DFT results

FeAsO4 (space group C2) by r2SCAN (remark: doubtful: it includes the strain energy of another functional's geometry) -> ΔEf -1.36 eV atom⁻¹; vs experimental value: FeAsO4 (P21/c): formation enthalpy = -899 kJ/mol, or -1.553 eV/atom (298.15 K, calorimetry)
GdOH (space group R-3m) by r2SCAN+SOC -> harmonic average of the effective mass of holes over crystal directions 0.852 m_e, largest on-site spin moment 6.690 μB, largest magnitude of the atomic orbital moment μL 0.007 μB
CrNb2CN2 (space group P-3m1) by MACE-MPA-0 (machine-learned potential) -> bulk modulus 245 GPa
Hf2Pt2Co2ZnGa (space group P-4m2), at 1.5 GPa by MACE-MPA-0 (machine-learned potential) -> volume 15.0 Å^3/atom
Ba2WCuO6 (space group I4/mmm) by r2SCAN -> volume 13.5 Å^3/atom; vs experimental value: Ba2WCuO6 (I4/m): volume = 13.37 Å³/atom (diffraction)
GeHgS2 (space group P3m1) by r2SCAN -> ΔEf -0.18 eV atom⁻¹
C6NH6Br3 (space group P2_1/m), -1% (001) biaxial strain by HSE06@PBE -> calculated VBM–CBM gap 4.47 eV
Ge5Te6 (space group R-3m) by optB88-vdW -> average DOS within approximately ±0.4 eV of the Fermi level 0.502 states/eV per atom
Zr6CSb (space group R-3) by HISS -> average DOS within approximately ±0.2 eV of the Fermi level 0.300 states/eV per atom
scandium monotelluride (space group P6_3/mmc), +1.5% biaxial strain parallel to (10-10), zero out-of-plane strain by MACE-MPA-0 (machine-learned potential) -> energy difference ΔE with respect to the unstrained lattice 5.100 meV atom⁻¹, ⟨σ∥⟩ (tension positive) 2.043 GPa
IrCu4Al5 (space group P4/mmm) by HSE06 -> calculated VBM–CBM gap 0.00 eV
BaHfS4 (space group C2/c) by r2SCAN (remark: doubtful: two programs disagree under PBEsol) -> electron band mass 2.17 m_e
La3NdTe4Cl4 (space group P-1) by HSE06 (remark: doubtful: it includes the strain energy of another functional's geometry) -> relative energy E_rel (reference: I4mm ordering) -0.413 meV atom⁻¹
Sb4S3 (space group R-3m), -1% (0001) biaxial strain by r2SCAN+rVV10 -> a-axis lattice constant 3.985 Å, unit cell dimension c 40.40 Å, density ρ 5.228 g/cm³, mean NN distance 2.760 Å, smallest first-neighbour distance of sulfur 2.690 Å, longest S–neighbour distance in the first coordination sphere 2.890 Å
MnS2 (space group P-3m1), +3.6% biaxial strain in the (0001) plane by rev-vdW-DF2 -> volume 17.7 Å^3/atom; vs experimental value: unstrained MnS2 (Pa-3): volume = 18.76 Å³/atom (diffraction)
Ni4V2Ge5 (space group Ibam) by PET-OMat-S (machine-learned potential) -> ΔEf -0.20 eV atom⁻¹
CuS2C2O6F6 (space group P-1), ε = -1.5% along [010], all other strain components zero by LDA+U -> magnetization M 0.06 μ_B/atom
SrP3 (space group C2/m), pressurized to 1 GPa by r2SCAN -> longest Sr–neighbour distance in the first coordination sphere 3.466 Å, relative volume change -1.870 %
Sc4CoPd2Zn (space group R-3m) by r2SCAN -> a-axis lattice constant 4.604 Å, unit cell dimension c 22.65 Å, density ρ 6.195 g/cm³, mean NN distance 2.746 Å
SrAuAs (space group P63/mmc) by vdW-DF3-opt2 -> bulk modulus 61 GPa
MgS2 (space group Pa-3) by PBEsol+SOC (remark: doubtful) -> harmonic average of the effective mass of holes over crystal directions 0.947 m_e
titanium disulfide (space group P6_3/mmc) by rev-vdW-DF2 -> volume 19.0 Å^3/atom; vs experimental value: TiS2 (C2/m): volume = 39.12 Å³/atom (diffraction)
SnGeSSe3 (space group P21/m), +3% biaxial strain in the (100) plane by B1WC -> calculated lowest direct bandgap 1.317 eV
barium zirconate (space group I4/mcm), +6.75% [100]/[001] shear strain by optPBE-vdW -> median energy of optical transitions 7.948 eV, energy difference ΔE with respect to the unstrained lattice 17.84 meV atom⁻¹, τ_shear 5.671 GPa
BaRa2Ga3Si3H3 (space group R3) by r2SCAN -> volume 21.7 Å^3/atom
BaSrZr3O8 (space group Cm) by BLYP (remark: doubtful: it includes the strain energy of another functional's geometry) -> ΔEf -3.42 eV atom⁻¹
InZnVF6 (space group P312), magnetic moments reversed on every other (0001) plane by r2SCAN -> largest on-site spin moment 1.904 μB, relative energy vs. FM start 7.46 meV per V atom
Y3Co3Ge (space group Cmcm) by HSE06 (remark: doubtful: it relaxed to a cell whose proportions differ from the given one's by over 8%) -> average DOS within approximately ±0.4 eV of the Fermi level 0.579 states/eV per atom
TiTa2Cu (space group P4mm) by AM05 -> calculated VBM–CBM gap 0.00 eV
Ag3BiTe4 (space group C2/m) by r2SCAN -> average DOS within approximately ±0.2 eV of the Fermi level 0.367 states/eV per atom
carbon tetraiodide (space group I-42m) by LDA -> calculated lowest direct bandgap 0.846 eV
WRu6Si5 (space group Cmmm) by PET-OMat-S (machine-learned potential) -> ΔEf -0.40 eV atom⁻¹